{"formula": "TaSiC2", "sg": "P3m1", "case": "Bi-for-Si substitution, 1 in 9", "xc": "DFT-PBEsol", "lattice constant a [Å]": 3.225, "lattice constant c [Å]": 5.592, "mean distance from the doped site to its 4 nearest neighbours [Å]": 2.345, "change in volume per atom [%]": 3.297}
{"formula": "Zr2NiPtGe2", "sg": "P-4m2", "xc": "DFT (r2SCAN)", "mean electron mass [m_e]": 0.67}
{"formula": "AuCuSn2", "sg": "R3", "case": "Zn substituting for Au (site 1 of 3), 1 in 6", "xc": "PET-MAD-S 1.6 (machine-learned potential)", "substitution energy [eV]": 0.33}
{"formula": "In2AlSb2As(11-20) surface", "sg": "P3m1", "case": "8.9 Å film", "xc": "DFT (LDA)", "remark": "doubtful: it includes the strain energy of another functional's geometry", "surface energy [J/m2]": 0.57}
{"formula": "MgLu2S4", "sg": "I41/amd", "case": "Ga-for-Mg substitution, 1 in 4", "xc": "DFT-PBEsol", "computed widest gap near the Fermi level [eV]": 1.050, "computed gap between filled and empty levels [eV]": 0.000}
{"formula": "β-BiI", "sg": "C2/m", "case": "Br-for-I substitution (site 2 of 2), 1 in 12", "xc": "DFT (LDA)", "computed widest gap near the Fermi level [eV]": 0.617, "computed gap between filled and empty levels [eV]": 0.617, "experiment": "undoped BiI (C2/m): band gap 0.09 eV (ARPES)"}
{"formula": "LiBO2", "sg": "P21/c", "xc": "HSE06@PBE", "computed widest gap near the Fermi level [eV]": 7.450, "computed gap between filled and empty levels [eV]": 7.450, "experiment": "optical gap 7.56 eV (vacuum-UV transmission cutoff)"}
{"formula": "H4NBr phase IV(110) surface", "case": "5.6 Å film", "xc": "PBE+D3", "ionization energy [eV]": 5.64}
{"formula": "NaSbSeTe", "sg": "Pmn21", "case": "two-dimensional crystal, 1 layer", "xc": "PBE+D3(BJ)", "cleavage energy [J/m2]": 0.54}
{"formula": "Ge5SiN8", "sg": "Pm", "case": "In-for-Ge substitution (site 3 of 5), 10% In", "xc": "DFT (r2SCAN)", "net spin moment of the cell [μB]": 1, "largest spin moment on one atom [μB]": 0.397}
{"formula": "RbKBa6", "sg": "P-6m2", "case": "neutral antisite Rb on the Ba sublattice (site 1 of 2), 24-atom cell, from the pure elements", "xc": "DFT-PBE", "defect formation energy [eV]": 0.06}
{"formula": "PbSn(100) surface", "sg": "Pmma", "case": "9.5 Å film", "xc": "DFT-PBEsol", "work function [eV]": 4.08}
{"formula": "cubic Laves phase CaIr2", "case": "neutral B interstitial defect, 24-atom cell, Ca-rich", "xc": "DFT-PBE", "remark": "doubtful: it includes the strain energy of another functional's geometry", "defect formation energy [eV]": 1.76}
{"formula": "orthorhombic PdGe", "xc": "WC", "energy of formation [eV/atom]": -0.48}
{"formula": "PtS2", "sg": "P-3m1", "case": "two-dimensional crystal, 1 layer", "xc": "DFT (LDA)", "cleavage energy [J/m2]": 0.35}
{"formula": "ZnCd3S3Se", "sg": "Amm2", "xc": "RPBE", "mean electron mass [m_e]": 0.12}